Calculated properties

Formula, Symmetry, Case, measured, Functional, Remark, Result
ordered PbS0.5Se0.25Te0.25, "P2/m, monoclinic", -, -, DFT (PBE), doubtful, reciprocal of the direction-averaged inverse hole effective mass 0.131 m₀
Hf3SiO8, "C2/m, monoclinic", ε_biax = -1% in the (010) plane, -, DFT (PBE), -, reciprocal of the direction-averaged inverse hole effective mass 2.384 m₀; E_strained − E_unstrained 2.911 meV per atom; mean biaxial stress (tension positive) -3.833 GPa
W2MoSi6, C222, "-1.5% uniaxial strain along [001], other dimensions held", -, optB88-vdW, -, "E_strained − E_unstrained 3.908 meV per atom; σ (uniaxial, tension positive) -6.206 GPa"
InGaAlP3, "Cm, monoclinic", ε_biax = -1.6% in the (100) plane, -, r2SCAN meta-GGA, -, atomic volume 22 A^3/atom
Cd3Hg2S3Se2, R3m, "-1.5% biaxial strain in the (0001) plane, other dimensions held", -, r2SCAN meta-GGA, -, E_strained − E_unstrained 4.911 meV per atom; mean biaxial stress (tension positive) -2.008 GPa
TiTa2W2Cr, "C2/m, monoclinic", +3.6% uniaxial deformation along [100], -, r²SCAN+rVV10, -, calculated VBM–CBM gap 0.0 eV
MgNi2Sn, "Fm-3m, cubic", -, -, r2SCAN meta-GGA, -, C44 88.17 GPa; Hill-averaged Poisson ratio 0.315; longitudinal wave velocity of the polycrystalline aggregate 5.171 km s⁻¹; S-wave velocity of the polycrystalline material 2.687 km s⁻¹; elastic Debye temperature θ_D 369.2 K
ScNaF4, R-3m, "+2.4% uniaxial strain along [0001], other dimensions held", -, GLLB-SC, doubtful, reciprocal of the direction-averaged inverse hole effective mass 1.970 m₀
double perovskite Ba2CaOsO6, -, -, -, r2SCAN meta-GGA, -, net magnetization 0.2 μB per atom
Y2AlN3, "P-3m1, trigonal", at a pressure of 8 GPa, -, r²SCAN+rVV10, -, m_e* 0.28 m₀
W3TaS5Se3, P3m1, -, -, optB88-vdW, -, calculated VBM–CBM gap 0.0 eV
CsAg2I3, "Cmcm, orthorhombic", -, -, SevenNet-0 (machine-learned potential), without LO-TO splitting, top zone-centre optical mode 118 cm-1
Ti3WAl8, Amm2, -, -, DFT-LDA, doubtful: it includes the strain energy of another functional's geometry, ΔE_f -0.3 eV per atom
V2SiO2, -, sheet, -, DFT (PBEsol), -, average nearest-neighbor distance 1.904 Å; vertical distance between the top and bottom atoms 6.202 Å; lattice parameter a 2.858 Å; average distance from the Si site to its 4 nearest neighbors 2.540 Å
RuNi, R-3m, -, -, DFT (PBE), -, atomic volume 12 A^3/atom
NbV, Pm-3m, on the lattice of NbW, -, DFT-LDA, doubtful, net magnetization 0.0 μB per atom
Pb2TiVSe6, "Pmm2, orthorhombic", -, -, DFT (PBE), -, net magnetization 0.1 μB per atom
Ba3HfZrO7, "I4mm, tetragonal", -, -, DFT (PBEsol), -, m_e* 0.52 m₀
In2SeS, Pnma, -, -, DFT-LDA, -, m_e* 0.09 m₀
ordered Mg0.5Zn0.5La3, "P4/mmm, tetragonal", -, -, PET-OMAD-S (machine-learned potential), -, C44 12.51 GPa
Ba2ZrSnO6, I4/m, on the lattice of Sr2ZrSnO6, -, DFT (PBEsol), -, average nearest-neighbor distance 2.179 Å; average distance from the Ba site to its 8 nearest neighbors 2.811 Å
ordered ZrS0.5Se1.5, "P3m1, trigonal", -, -, rev-vdW-DF2, -, bulk elastic modulus 36 GPa
FeAg, "R-3m, rhombohedral", ε_biax = -0.8% in the (10-10) plane, -, DFT (PBE), -, lattice constant c 13.77 Å; calculated density 9.065 g/cc; average nearest-neighbor distance 2.726 Å; shortest Fe–X distance (X in the first shell) 2.726 Å; longest Fe–neighbour distance in the first coordination sphere 2.791 Å; relative change in the (10-10) interplanar spacing 0.720 %
Au5PdSn2, "Pmm2, orthorhombic", -, -, r2SCAN meta-GGA, -, ΔE_f -0.1 eV per atom
PtPd2NiSi4, Pm, -1.5% biaxial strain in the (001) plane, -, DFT (PBEsol), -, longest Ni–neighbour distance in the first coordination sphere 2.433 Å; relative change in the (001) interplanar spacing 1.524 %
rutile-type vanadium(II) fluoride, -, ε_biax = +0.5% in the (001) plane, unstrained VF2 (P42/mnm): volume = 12.44 Å³/atom (diffraction), MACE-MPA-0 (machine-learned potential), -, atomic volume 13 A^3/atom
KLaTi2O6, "Amm2, orthorhombic", -, -, DFT (PBE), -, calculated density 4.989 g/cc; average nearest-neighbor distance 2.066 Å; lattice parameter a 7.860 Å; unit-cell edge length b 5.586 Å; lattice constant c 5.606 Å; average distance from the Ti site to its 6 nearest neighbors 1.985 Å
PtPdSi2, "P21/m, monoclinic", ε_biax = -2% in the (001) plane, -, DFT (PBEsol), -, atomic volume 14 A^3/atom
chromium oxybromide, -, "two-dimensional (2D) nanosheet, isotropic in-plane strain of -3%", -, PBE+U, -, E_vac − E_CBM 4.9 eV
ScPb2NbO6, "Amm2, orthorhombic", ε_biax = -2% in the (100) plane, -, DFT (PBE), -, E_strained − E_unstrained 5.928 meV per atom; mean biaxial stress (tension positive) -3.245 GPa
tungsten mononitride, "P63/mmc, hexagonal", -, "WN (P-6m2): bulk modulus = 342 GPa (powder, hydrostatic volume compression)", PET-OMat-S (machine-learned potential), -, bulk elastic modulus 366 GPa
zinc telluride, "P63mc, hexagonal", starting from P63mc structure 1, "ZnTe (zinc blende, F-43m): band gap = 2.25 eV", DFT (PBEsol), -, calculated VBM–CBM gap 1.3 eV